{"compound": "NiRuTaO6", "space_group": "Pmn2_1, #31", "method": "r2SCAN+U", "bulk modulus [GPa]": 208}
{"compound": "CaC2 (calcium carbide)", "space_group": "P2, #3", "method": "r2SCAN", "bulk modulus [GPa]": 47, "observed": "CaC2 (CaC2-I, tetragonal, I4/mmm): bulk modulus = 62 GPa (powder, in situ high-pressure XRD)"}